Calculated properties

At the DFT-PBE level, WGeSi (110) (I4mm) (11.5 Å thick film) shows a work function of 4.3 eV. According to DFT-PBEsol, an iodine dopant on a tellurium site (I_Te) in a sheet of TiPtSe3Te (substituted fraction x = 1/6) (remark: doubtful) has a work function of 4.8 eV. According to vdW-DF-C09, FeB-type titanium monosilicide (100) (6.5 Å thick film) has a work function of 2.8 eV. According to DFT-PBE, the (11-20) surface of TiWN2 (P-6m2) (7.1 Å film) has a work function of 4.3 eV. At the DFT-r2SCAN level, an atomically thin sheet of NbSe2 (niobium diselenide) (P63/mmc) (2-layer) shows a work function of 5.7 eV. In the lab, NbSe2 (P63/mmc) shows a work function of 5.9 eV. According to DFT-PBE, SrZrGaSb (010) (Amm2) (8.4 Å thick film) has a work function of 3.5 eV. According to DFT-PBEsol, L21 Co2NiGe (110) (4.0 Å thick film) has a work function of 4.8 eV. According to DFT (LDA), a (010) film of InSb (about 9 Å thick, with P for the outermost Sb) has a work function of 4.6 eV. According to DFT-PBE, CsCl-type MgAg (110) (11.6 Å thick film) has a work function of 4.1 eV. At the DFT-PBE level, IrRhNiAl3 (110) (P4mm) (8.4 Å thick film) shows a work function of 4.9 eV. According to SCAN, a neutral vacancy on the hafnium sublattice (V_Hf) (next to 4 S and 2 Se) in a sheet of HfSSe (cell size N_atoms = 36) (remark: doubtful) has a work function of 6.6 eV. At the DFT-PBEsol level, TiVSi4 (010) (Amm2) (8.7 Å thick film) shows a work function of 4.5 eV. At the DFT-PBE level, the (100) surface of HfTiGe2Si2 (C2) (4.4 Å film) shows a work function of 4.2 eV. According to DFT-r2SCAN, the (0001) facet of V3S4 (trivanadium tetrasulfide) (P63/m) (6.4 Å thick film) (remark: doubtful) has a work function of 4.8 eV. According to DFT (LDA), fluorite-type cobalt disilicide (111) (18.6 Å thick film) has a work function of 5.3 eV. In the lab, CoSi2 (Fm-3m) shows a work function of 4.4 eV. At the WC level, rock-salt zirconium monocarbide (001) (11.8 Å thick film) shows a work function of 4.2 eV. In the lab, ZrC (Fm-3m) shows a work function of 3.8 eV.